Calculated properties

PET-MAD-S 1.6 (machine-learned potential) predicts that Ti3WPd2 [Cmmm] has a volume per atom of 15.6 Å^3/atom.

r2SCAN predicts that HfZrMoRh [P4mm] (at 9 GPa) has a volume per atom of 17.0 Å^3/atom.

PBEsol+D3(BJ) predicts that NaAuS2 [P4/mbm] has a volume per atom of 19.6 Å^3/atom.

vdW-DF2 predicts that AlB2-type hafnium diboride has a volume per atom of 10.3 Å^3/atom. Measurements on HfB2 (P6/mmm) find a volume of 9.90 Å³/atom (diffraction).